Simulation summary

HSE12s predicts that CaSe (calcium selenide) (P6₃/mmc, #194) has a computed smallest valence-to-conduction band gap at the same k-point of 2.670 eV. As measured, CaSe (NaCl structure, Fm-3m) has a smallest direct gap of 4.9 eV (2 K, at X).
HSE06+D3 gives As₄Se₅ (P2₁/m, #11) (fixed As₄S₅ cell) a computed smallest valence-to-conduction band gap at the same k-point of 2.162 eV.
GW (G0W0 from r2SCAN) predicts that C14H4S12 (P21) (-0.8% uniaxial strain along [100]) has a computed smallest valence-to-conduction band gap at the same k-point of 2.984 eV.
r²SCAN gives Li4HF3 (Pm-3m) (+0.75% uniaxial strain along [111]) a computed smallest valence-to-conduction band gap at the same k-point of 8.037 eV.
RS-DDH predicts that RbBrF6 (R-3m) has a computed smallest valence-to-conduction band gap at the same k-point of 7.139 eV.
MS2 gives Na₂BaSiSe₄ (I-42m, #121) a computed smallest valence-to-conduction band gap at the same k-point of 2.727 eV.
DD-PBE0 predicts that C₃₂H₃₄N₂O₂S₂ (P-1, #2) (at 4.5 GPa) has a computed smallest valence-to-conduction band gap at the same k-point of 2.088 eV.
LDA gives Ag₂HfWO₆ (silver hafnium tungsten oxide) (Fm-3m, #225) a computed smallest valence-to-conduction band gap at the same k-point of 1.643 eV.
r²SCAN predicts that ScCuS₂O₈ (C2/m, #12) has a computed smallest valence-to-conduction band gap at the same k-point of 2.423 eV.
HSE gives SrPbO3 (R-3c) a computed smallest valence-to-conduction band gap at the same k-point of 1.234 eV. When SrPbO3 (Pnma) is measured, the band gap is 1.76 eV (optical).
r²SCAN gives Ba₃ZnAs₂O (P4/mmm, #123) (at 1 GPa) a computed smallest valence-to-conduction band gap at the same k-point of 0.689 eV.
HSE gives In5As3S3 (Pmm2) (+2.4% biaxial strain in the (010) plane) a computed smallest valence-to-conduction band gap at the same k-point of 1.024 eV, a strain energy per atom of 8.295 meV per atom and a mean in-plane stress σ∥ (positive = tensile) of 1.929 GPa.
B1WC gives LaLuCl₂Br₄ (C2, #5) (remark: doubtful: the step to a band edge, which was taken from another method's bands, may not hold here) a computed smallest valence-to-conduction band gap at the same k-point of 5.468 eV.
HSE gives CsNbS3 (Amm2) a computed smallest valence-to-conduction band gap at the same k-point of 2.426 eV.
PBEsol0 gives AlGaTe₂ (aluminum gallium telluride) (Cm, #8) a computed smallest valence-to-conduction band gap at the same k-point of 2.420 eV.
r²SCAN predicts that Sr₃GeO (Pnma, #62) (at 6 GPa) has a computed smallest valence-to-conduction band gap at the same k-point of 0.430 eV.
HSE gives CdZrO₃ (cadmium zirconium oxide) (Pnma, #62) (at 10 GPa) a computed smallest valence-to-conduction band gap at the same k-point of 4.469 eV.
HSE predicts that SrCuInS₃ (strontium copper indium sulfide) (Cmcm, #63) (uniaxial [001] strain of -1.5%, laterally clamped) has a computed smallest valence-to-conduction band gap at the same k-point of 1.633 eV.
HSE06+D3(BJ) predicts that C14N2H6SeO (P1) has a computed smallest valence-to-conduction band gap at the same k-point of 2.512 eV.
SOGGA11-X predicts that InCdGaF₆ (indium cadmium gallium fluoride) (P312, #149) has a computed smallest valence-to-conduction band gap at the same k-point of 5.395 eV and a median of the optical transition energies of 10.96 eV.
HSE06+D3(BJ) predicts that TiPt₂Se₃Te₃ (P31m, #157) has a computed smallest valence-to-conduction band gap at the same k-point of 0.464 eV.
PBEsol+D3(BJ) gives TlGaSSe (P63mc) (+1.2% uniaxial strain along [11-20]) a computed smallest valence-to-conduction band gap at the same k-point of 0.209 eV.
HSE gives InVO₄-V (+2% (100) biaxial strain, out-of-plane dimension fixed) a computed smallest valence-to-conduction band gap at the same k-point of 2.910 eV.
HSE gives Li₂CdSiTe₄ (I-42m, #121) (uniaxial strain ε = -0.75% along [001]) a computed smallest valence-to-conduction band gap at the same k-point of 2.105 eV, a strain energy per atom of 0.130 meV per atom and a uniaxial stress σ (positive in tension) of -0.174 GPa.
HSE predicts that Sc₂CdGeO₅ (P3m1, #156) has a computed smallest valence-to-conduction band gap at the same k-point of 3.089 eV and a median of the optical transition energies of 7.226 eV.
HSE gives Y₆ScInN₈ (yttrium scandium indium nitride) (P2/m, #10) a computed smallest valence-to-conduction band gap at the same k-point of 1.473 eV.
sX-LDA predicts that fcc Ar (at 3 GPa) has a computed smallest valence-to-conduction band gap at the same k-point of 10.08 eV. As measured, Ar (fcc, Fm-3m) at ambient pressure has a band gap of 14.2 eV.
DD-PBE0 predicts that ScAlO3 (R-3c) has a computed smallest valence-to-conduction band gap at the same k-point of 6.192 eV.
r2SCAN0 gives Ge₆S₂SeTe₃ (C2/m, #12) (remark: doubtful) a computed smallest valence-to-conduction band gap at the same k-point of 1.150 eV.
PBEsol0 gives Al₂TeO₆ (P-31m, #162) a computed smallest valence-to-conduction band gap at the same k-point of 4.472 eV.
HSE predicts that LiFeO₃ (lithium iron oxide) (R-3, #148) has a computed smallest valence-to-conduction band gap at the same k-point of 2.713 eV and a maximum site-projected spin moment of 2.756 μB.
MS-B86bl gives chalcopyrite MgSiP2 (I-42d) (-3% uniaxial strain along [110]) a computed smallest valence-to-conduction band gap at the same k-point of 1.759 eV. When unstrained MgSiP2 (chalcopyrite, I-42d) is measured, the band gap is 2.03 eV.